formula & space group & case & observed & method & remark & average volume per atom [Å3/atom] \\
\hline
Mg4 Nb1 O1 S4 & Cm, no. 8 & - & - & HSE06 & - & 16 \\
Al1 Bi1 In1 P1 & P222₁, no. 17 & - & - & LDA & - & 27 \\
Ge5Si3 & R3m & +2.4% uniaxial strain along [11-20] & - & HSEsol & - & 22 \\
nickel zinc nitride Ni₆Zn₂N & P4/mmm, no. 123 & - & - & SevenNet-0 (machine-learned potential) & - & 11 \\
Al2 B1 P3 & I4̄m2, no. 119 & - & - & PET-OMat-S (machine-learned potential) & - & 18 \\
palladium monogermanide & P2₁3, no. 198 & under 5 GPa & PdGe (Pnma) at ambient pressure: volume = 15.75 Å³/atom (diffraction) & HSE06 & - & 15 \\
intermetallic SrCuPdGa₂ & I4̄m2, no. 119 & - & - & LDA & - & 19 \\
Mg2Ge & P-62m & - & - & PBEsol & - & 20 \\
Ge5Si & I-4m2 & +1.6% biaxial strain in the (001) plane & - & SOGGA & - & 22 \\
chalcopyrite magnesium silicon arsenide & - & +1.5% biaxial strain parallel to (001) & - & r²SCAN+D3(BJ) & - & 23 \\
Al8P5Sb3 & Pm & +1.5% biaxial strain in the (010) plane & - & r2SCAN & - & 24 \\
strontium zinc oxide Sr₃ZnO & Pm3̄m, no. 221 & - & - & PBEsol & - & 27 \\
palladium aluminum oxide PdAlO₂ & R3̄m, no. 166 & - & - & HSE12 & - & 10 \\
kesterite CZGSe & - & - & Cu2ZnGeSe4 (I-42m): volume = 21.73 Å³/atom (diffraction) & HSE06 & - & 22 \\
ordered In₀.₅Al₀.₅P₀.₅As₀.₅ & Pmm2, no. 25 & - & - & GFN1-xTB (tight binding) & - & 24 \\
Rb2AgF3 & Immm & - & - & r²SCAN+SOC & - & 19 \\
ordered AlP₀.₂₅As₀.₂₅Sb₀.₅ & I4̄2m, no. 121 & - & - & B1WC & - & 25 \\
La3LuO6 & P3m1 & at 15 GPa & - & LDA & - & 13 \\
barium antimonate & P4/mmm, no. 123 & +1% biaxial strain parallel to (001) & unstrained BaSb2O6 (P-31m): volume = 15.59 Å³/atom (294 K, diffraction) & HSE06 & - & 14 \\
gallium niobate & P2₁2₁2, no. 18 & - & GaNbO4 (C2): volume = 12.59 Å³/atom (diffraction) & LDA & - & 11 \\
ordered Rb₀.₅Cs₀.₅O₃ & Cmmm, no. 65 & - & - & MACE-MPA-0 (machine-learned potential) & doubtful: it relaxed to a cell whose proportions differ from the given one's by over 8% & 21 \\
ordered In₀.₂Ga₀.₈Sb & I4̄m2, no. 119 & - & - & PBEsol & - & 30 \\
intermetallic CoAgSn₄ & P4/mmm, no. 123 & - & - & PBEsol & - & 22 \\
intermetallic Hf₄RuCo & I422, no. 97 & - & - & HSE06 & - & 19 \\
copper aluminum fluoride CuAlF₅ & Immm, no. 71 & - & - & r2SCAN & - & 11 \\
Al1 B1 P2 & P3m1, no. 156 & - & - & r2SCAN & - & 16 \\
Zn6S5Te & Cm & +1% uniaxial strain along [010] & - & Stillinger-Weber (force field) & - & 21 \\
ordered InAs₀.₈Sb₀.₂ & R3m, no. 160 & - & - & PBEsol & - & 29 \\
lithium persulfide & P6̄m2, no. 187 & - & - & PET-MAD-S 1.6 (machine-learned potential) & - & 17 \\
intermetallic Ag₃Ga₂ & P3̄m1, no. 164 & - & - & HISS+SOC & - & 18 \\
ordered In₀.₅Ga₀.₂₅Al₀.₂₅As & R3m, no. 160 & - & - & r²SCAN+SOC & - & 26 \\
orthorhombic lanthanum yttrium oxide & - & - & - & r2SCAN & - & 15 \\